{"compound": "Rb2K5Br7", "space_group": "Immm", "method": "r2SCAN", "volume [Å³ per atom]": 40.3}
{"compound": "MnFeAlB2", "space_group": "Amm2", "method": "PBE", "volume [Å³ per atom]": 9.2}
{"compound": "NaLuW2O8", "space_group": "C2/c", "method": "PBEsol", "volume [Å³ per atom]": 12.5}
{"compound": "Ni5O6", "space_group": "Cm", "method": "r²SCAN+U", "volume [Å³ per atom]": 9.8}
{"compound": "TlHg(NO2)3", "space_group": "R3", "method": "r2SCAN", "volume [Å³ per atom]": 14.7}
{"compound": "SrSb3", "space_group": "C2/m", "method": "r²SCAN+rVV10", "volume [Å³ per atom]": 32.1}
{"compound": "LiYbSb", "space_group": "F-43m", "method": "r2SCAN", "volume [Å³ per atom]": 23.9}
{"compound": "ordered MgTe0.5Se0.5", "space_group": "R-3m", "method": "r2SCAN", "volume [Å³ per atom]": 23.4}
{"compound": "lithium manganese silicate", "space_group": "P1", "method": "r²SCAN+U", "volume [Å³ per atom]": 10.6, "observed": "Li2MnSiO4 (Pmn21): volume = 10.52 Å³/atom (295 K, diffraction)"}
{"compound": "Na4WO5", "space_group": "P-1", "method": "PBE", "volume [Å³ per atom]": 12.5}
{"compound": "Na2Mn3Cl8", "space_group": "R-3m", "method": "PBE", "volume [Å³ per atom]": 24.7, "observed": "volume = 24.19 Å³/atom (diffraction)"}
{"compound": "Rb2CuAsSe4", "space_group": "Fddd", "method": "r²SCAN+rVV10", "volume [Å³ per atom]": 29.4}